First-principles data

arsenolamprite (As), 2D form, 2 monolayers
functional: r²SCAN+D3(BJ)
theoretical direct band gap: 0.611 eV
expt.: bulk As (black arsenic, Cmce): band gap 0.3 eV (direct, bulk)

HfZrSe4 (C2/m), sheet, 2 layers
functional: HSE06@PBE
theoretical direct band gap: 1.132 eV

InLiTe₂ (P3m1), (112̄0) face, slab thickness = 11.3 Å
functional: hybrid DFT (HSE06)
theoretical direct band gap: 1.709 eV
expt.: bulk InLiTe2 (tetragonal, I-42d): band gap 1.5 eV (direct)

HgZn5Te6 (Cm)
functional: HSE06@PBE
theoretical direct band gap: 1.645 eV

GaInSSe (R3m)
functional: PBE0@PBE
theoretical direct band gap: 1.614 eV

TiO2, (100) film, about 9 Å thick, with S for the outermost O
functional: DFT-PBE
theoretical direct band gap: 0.174 eV

BiSb3Se3Te3 (Cm), sheet, 1 layer
functional: hybrid DFT (HSE06)
theoretical direct band gap: 1.346 eV

CGeSiSn (R3m), (112̄0) face, slab thickness = 7.5 Å
functional: DFT-PBEsol
theoretical direct band gap: 0.254 eV

BiP (R3m)
functional: SCAN
remark: doubtful: the gap is so narrow that the bands may be crossed or inverted
theoretical direct band gap: 0.230 eV

AsGaInP (P3m1), (112̄0) face, slab thickness = 8.1 Å
functional: DFT-PBE
theoretical direct band gap: 1.545 eV

r-BN (R3m), 2D form, 4 monolayers
functional: hybrid DFT (HSE06)
theoretical direct band gap: 5.643 eV
expt.: BN (hexagonal (h-BN), P63/mmc): smallest direct gap 6.45 eV (film, doped, 300 K, photocurrent excitation spectroscopy)

BiSbTe₃ (C2/m)
functional: PBE+D3
remark: doubtful: the gap is so narrow that the bands may be crossed or inverted
theoretical direct band gap: 0.096 eV

wurtzite AsGa (P6₃mc), (101̄0) face, slab thickness = 10.4 Å
functional: HSE06@PBE
theoretical direct band gap: 1.615 eV
expt.: bulk AsGa (F-43m): band gap 1.4 eV (300 K)

A-type Y2O3 (P-3m1), (0001) surface, 5.8 Å film
functional: HSE06@PBE
theoretical direct band gap: 5.853 eV
expt.: bulk Y2O3 (cubic, Ia-3): band gap 5.6 eV

BaTe, slab model of the (110) surface, ≈10 Å thick, Ba → Cd substitution at the outermost Ba sites
functional: DFT-PBE
theoretical direct band gap: 0.421 eV

BiCuOTe (P4/nmm), (100) face, slab thickness = 8.0 Å
functional: DFT (r2SCAN)
theoretical direct band gap: 0.446 eV